First-principles data

revPBE run on C15 Laves phase CeIr2 finished: spin magnetic moment of Ce = 0.00 μ_B
PBE+D3 run on Ce1 N1 (Fm-3m) finished: spin magnetic moment of Ce = 0.16 μ_B
r²SCAN run on Ce1 Cu2 Si2 (I4/mmm) finished: spin magnetic moment of Ce = 0.80 μ_B [observed: ordered moment 0.1 μB (ThCr2Si2 type, for Ce, incommensurate spin-density-wave order, neutron diffraction)]
rev-vdW-DF2 run on B2 Ce1 Co3 (P6/mmm) finished: spin magnetic moment of Ce = 0.00 μ_B, spin magnetic moment of Co = 0.00 μ_B
r2SCAN+D4 run on C2 Ce1 Ni1 (Amm2) finished: spin magnetic moment of Ce = 0.74 μ_B [observed: ordered moment 0.25 μB (orthorhombic C2 Ce1 Ni1 type, for Ce, neutron diffraction)]
BLYP run on As1 Ce1 Rh1 (Pnma) finished: spin magnetic moment of Ce = 0.00 μ_B
AM05 run on tetragonal CeC2 finished: spin magnetic moment of Ce = 0.00 μ_B [observed: ordered moment 1.74 μB (tetragonal, for Ce, 4.2 K)]
r2SCAN+D3 run on Ce1 Co1 In5 (P4/mmm) finished: spin magnetic moment of Ce = 0.96 μ_B, spin magnetic moment of Co = 0.96 μ_B